{"compound": "trigonal Ag2CuSn", "space_group": "P3m1, trigonal", "method": "PET-OMat-S (machine-learned potential)", "minimum optical phonon frequency ω_min at the Γ point (imaginary modes negative) [cm-1]": 44.39}
{"compound": "rhombohedral CoNiGe2Si2", "space_group": "R3m, rhombohedral", "method": "r²SCAN", "lattice parameter a [Å]": 3.865, "length of lattice vector c [Å]": 19.12, "crystallographic density D_x [g cm⁻³]": 6.425, "nearest-neighbor distance averaged over all atoms [Å]": 2.314, "minimum first-shell distance around Si [Å]": 2.250, "distance from Si to its farthest first-shell neighbor [Å]": 2.374}
{"compound": "orthorhombic YTiNO2", "space_group": "I2_12_12_1, orthorhombic", "method": "MS2", "conduction-band effective mass [m_0]": 0.79}
{"compound": "monoclinic ZnNb2Se6", "space_group": "C2/m, monoclinic", "method": "rVV10", "calculated VBM–CBM gap [eV]": 0.00}
{"compound": "NaHgSe", "space_group": "C2/m", "method": "GGA-PBEsol", "minimum optical phonon frequency ω_min at the Γ point (imaginary modes negative) [cm-1]": 40.04}
{"compound": "orthorhombic LaMnSi2", "space_group": "Cmcm, orthorhombic", "measured": "ordered moment 2.07 μB (for Mn, 2 K, neutron powder diffraction)", "method": "GGA-PBEsol", "average DOS within approximately ±0.2 eV of the Fermi level [states/eV per atom]": 0.441, "spin polarisation in the vicinity of the Fermi level [%]": -21.65, "modulus of rigidity (Hill average) [GPa]": 75.16, "Young's modulus E in the Hill approximation [GPa]": 185.4, "maximum local spin moment [μB]": 1.829, "Poisson's ratio (Voigt–Reuss–Hill average)": 0.234}
{"compound": "monoclinic Sn2SeSO10", "space_group": "C2, monoclinic", "system": "at 1.5 GPa", "method": "DD-r2SCANH", "calculated minimum vertical band gap [eV]": 6.110}
{"compound": "tetragonal YVNO", "space_group": "P4/mmm, tetragonal", "method": "mTASK", "maximum local spin moment [μB]": 2.663}
{"compound": "orthorhombic CdSn2Se3", "space_group": "Immm, orthorhombic", "method": "r²SCAN", "crystallographic density D_x [g cm⁻³]": 6.251, "nearest-neighbor distance averaged over all atoms [Å]": 2.892, "lattice parameter a [Å]": 4.177, "b lattice parameter [Å]": 5.985, "length of lattice vector c [Å]": 12.47, "average Cd-site bond length (6 nearest neighbors) [Å]": 2.897}
{"compound": "rhombohedral Ta6C3N", "space_group": "R3, rhombohedral", "method": "HSE", "average DOS within approximately ±0.2 eV of the Fermi level [states/eV per atom]": 0.340}
{"compound": "monoclinic Ti3Si4Ge2", "space_group": "C2, monoclinic", "method": "r²SCAN", "average Ti-site bond length (10 nearest neighbors) [Å]": 2.703}
{"compound": "rhombohedral ZrTeBrI", "space_group": "R3m, rhombohedral", "method": "RPA@r2SCAN", "formation enthalpy [eV/atom]": -0.73}
{"compound": "monoclinic La2FeAlO6", "space_group": "C2/m, monoclinic", "system": "ε_biax = +3% in the (001) plane", "method": "r2SCAN0", "calculated VBM–CBM gap [eV]": 4.83}
{"compound": "tetragonal Nb5CuAl4", "space_group": "P4/mmm, tetragonal", "system": "ε_biax = +0.8% in the (110) plane", "method": "optPBE-vdW", "atomic volume [Å^3/atom]": 16.6}
{"compound": "orthorhombic KNaNb2Se6", "space_group": "Pmm2, orthorhombic", "method": "GGA-PBEsol", "average DOS within approximately ±0.2 eV of the Fermi level [states/eV per atom]": 0.123}
{"compound": "SnGeSi4N8", "space_group": "Pm", "system": "-0.5% uniaxial strain along [100]", "method": "GGA-PBEsol", "remark": "doubtful", "orientationally averaged effective hole mass (harmonic average) [m_0]": 1.476}
{"compound": "orthorhombic Sc5Sb4Te", "space_group": "Immm, orthorhombic", "method": "GGA-PBEsol", "calculated VBM–CBM gap [eV]": 0.00}
{"compound": "trigonal Sn3Zn3Se4Te2", "space_group": "P3m1, trigonal", "system": "constrained to the Hg3Zn3Se4Te2 lattice", "method": "HLE17", "remark": "doubtful: so small a gap may close between the k-points", "calculated VBM–CBM gap [eV]": 0.08}
{"compound": "monoclinic Mo2As3", "space_group": "C2/m, monoclinic", "system": "+1% uniaxial deformation along [001]", "method": "GGA-PBEsol", "average DOS within approximately ±0.2 eV of the Fermi level [states/eV per atom]": 0.397, "ΔE vs. the undeformed cell [meV atom⁻¹]": 0.941, "uniaxial stress σ (positive in tension) [GPa]": 1.758}
{"compound": "triclinic C12H12N2S2", "space_group": "P-1, triclinic", "system": "at 3 GPa", "method": "r2SCAN+D3(BJ)", "atomic volume [Å^3/atom]": 8.7}
{"compound": "monoclinic GeCl2Br2", "space_group": "C2/c, monoclinic", "system": "at 6 GPa", "method": "PET-OMat-S+D3(BJ) (machine-learned potential)", "atomic volume [Å^3/atom]": 23.5}
{"compound": "Nb6NiBi2", "space_group": "P-62m", "system": "on the lattice of Mn6NiBi2", "method": "HISS", "calculated VBM–CBM gap [eV]": 0.00}
{"compound": "monoclinic ZrTi3Co2Ni2Ge4", "space_group": "Pm, monoclinic", "system": "at 4.5 GPa", "method": "r²SCAN", "distance from Ge to its farthest first-shell neighbor [Å]": 2.735, "volume strain ε_V [%]": -2.471}
{"compound": "monoclinic Cd5BeS3Te3", "space_group": "Cm, monoclinic", "system": "ε_biax = -2.4% in the (001) plane", "method": "r2SCANh", "calculated VBM–CBM gap [eV]": 1.68}